Simulation summary

When Sc₆Te₃Se₂S (C2/m) is calculated with DFT (r2SCAN), the mean atomic volume is 22.4 Å³/atom.
We ran DFT (r2SCAN) on La₃YIn (Cmcm) and found that its average volume of lanthanum atoms by Bader partitioning is 32.0 Å3, its average volume of yttrium atoms by Bader partitioning is 25.1 Å3 and its average volume of indium atoms by Bader partitioning is 41.3 Å3.
We ran r2SCAN+rVV10 on SrAg2Te2 (C2/c) and found that its shortest Ag–Te bond length is 2.75 angstrom and its shortest Sr–Te bond length is 3.27 angstrom.
When β-manganese monoselenide is calculated with hybrid DFT (HSE06), the calculated smallest direct gap is 3.26 eV. Experiment gives MnSe (F-43m) a band gap of 3.4 eV (film).